Computed values

With HSEsol, we obtain for a (100) film of MgSiO3 (thickness: approx. 12 Å, indexing: ordered cell) a theoretical E_gap of 6.33 eV.
Calculations on Mg3Cu5 (space group Amm2) with DFT (PBE) yield a theoretical E_gap of 0.00 eV.
With r2SCAN+rVV10, we obtain for a (110)-oriented surface of NbP (space group I4_1md) (4.7 Å thick film) a theoretical E_gap of 0.00 eV. When bulk NbP (non-centrosymmetric tetragonal, I41md) is measured, the band gap is 0 eV (metallic, no gap).
Calculations on phenacite-type Ge3N4 with HSE06@PBE yield a theoretical E_gap of 3.13 eV.
With HSE06 hybrid DFT, we obtain for BiSc2SbSe2Te4 (space group Pm) a theoretical E_gap of 0.90 eV.
With HSE06 hybrid DFT, we obtain for the (11-20) surface of BaSrCuO2Br (space group R3m) (8.2 Å film) a theoretical E_gap of 2.88 eV.
With DFT (PBE), we obtain for Nb2RuWO8 (space group P-1) a theoretical E_gap of 0.00 eV.
Calculations on a (100)-oriented surface of tetragonal SnP (11.5 Å thick film) with r2SCAN+D3(BJ) yield a theoretical E_gap of 0.00 eV.
With HSE06 hybrid DFT, we obtain for a (100) film of YScN2 (about 8 Å thick ({110} on the underlying cubic axes)) a theoretical E_gap of 0.78 eV.
Calculations on theta-Al2O3 (space group C2/m) with PBE+D3(BJ) yield a theoretical E_gap of 4.86 eV. When it is measured, the band gap is 7.4 eV (θ).
Calculations on a sheet of molysite (FeCl3) (number of layers: 2) with rev-vdW-DF2 (remark: not the ground state) yield a theoretical E_gap of 0.31 eV.
Calculations on the (110) surface of CsRbPtCl6 (space group F-43m) (14.7 Å film) with HSE06@PBE yield a theoretical E_gap of 3.31 eV.
With DFT (PBE), we obtain for BaSrZrMnO6 (space group Pmmm) (remark: not the ground state) a theoretical E_gap of 0.00 eV.
Calculations on HfZr2GeO8 (space group Pmmm) with DFT (PBEsol) yield a theoretical E_gap of 1.40 eV.
With RPBE, we obtain for a (11-20)-oriented surface of trigonal BaSi2 (8.2 Å thick film) a theoretical E_gap of 0.00 eV. Experiment gives bulk BaSi2 (orthorhombic BaSi2 type, Pnma) a band gap of 1.3 eV (300 K, indirect).
Calculations on a (10-10)-oriented surface of L1₁-ordered PtCu (5.5 Å thick film) with DFT-LDA yield a theoretical E_gap of 0.00 eV.
Calculations on the (100) surface of Ti3Ta2NbC6 (space group C2/m) (9.3 Å film) with r2SCAN meta-GGA yield a theoretical E_gap of 0.00 eV.
Calculations on the (0001) surface of WPb2 (space group P6222) (5.1 Å film) with DFT-LDA yield a theoretical E_gap of 0.00 eV.
Calculations on TaNO (space group C2/m) with DFT (PBEsol) yield a theoretical E_gap of 2.19 eV. Experiment gives it an optical gap of 2.15 eV (roughly, at an unstated temperature).
With HSE06@PBE, we obtain for a (11-20) film of ordered Cd0.5Zn0.5S (~8 Å thick, indexed on the ordered crystal's axes, outermost S replaced by O) a theoretical E_gap of 2.96 eV.
With HSEsol, we obtain for a (11-20)-oriented surface of ScCu2AlO4 (space group P-3m1) (7.5 Å thick film) a theoretical E_gap of 3.02 eV.
Calculations on a (100)-oriented surface of ordered Sn0.5Si0.5O2 (space group P-42_1m) (6.7 Å thick film) with HSE06@PBE yield a theoretical E_gap of 3.66 eV.
With PW91, we obtain for a (111)-oriented surface of β-Co (8.0 Å thick film) a theoretical E_gap of 0.00 eV. In the lab, bulk Co (A1, Fm-3m) shows a band gap of 0 eV (metallic, no gap).
Calculations on B1 ZnO with PBE0@PBE yield a theoretical E_gap of 3.19 eV. In experiments on ZnO (P63mc), the band gap is 3.37 eV (powder, 10 K, photoluminescence).
Calculations on FeB-type TiSi (space group Pnma) with rev-vdW-DF2 yield a theoretical E_gap of 0.00 eV. In experiments on it, the band gap is 0 eV (metallic, no gap).
With HSE06 hybrid DFT, we obtain for GeSi2 (space group I-4m2) a theoretical E_gap of 1.17 eV.
Calculations on a (010)-oriented surface of Ca3Au (space group Pnma) (9.7 Å thick film) with DFT-LDA yield a theoretical E_gap of 0.00 eV.
With DFT (PBEsol), we obtain for a (110)-oriented surface of galena (PbS) (space group Fm-3m) (18.8 Å thick film) (remark: doubtful: the gap is so narrow that the bands may be crossed or inverted) a theoretical E_gap of 0.04 eV. As measured, bulk PbS (Fm-3m) has a band gap of 0.41 eV (direct).
With DFT (PBEsol), we obtain for Zn2SnO4 (space group Pbam) a theoretical E_gap of 1.31 eV.
With PBE0@PBE, we obtain for a (10-10)-oriented surface of MgTe (space group P6_3mc) (12.0 Å thick film) a theoretical E_gap of 3.38 eV. Experiment gives bulk MgTe (phase not stated) a band gap of 3.5 eV (approximate).
With r2SCAN+rVV10, we obtain for the (100) surface of LaMnAs (space group P4/nmm) (10.0 Å film) a theoretical E_gap of 0.00 eV.
Calculations on a (100)-oriented surface of HfTiN (space group Pmn2_1) (7.9 Å thick film) with PBE+rVV10L yield a theoretical E_gap of 0.00 eV.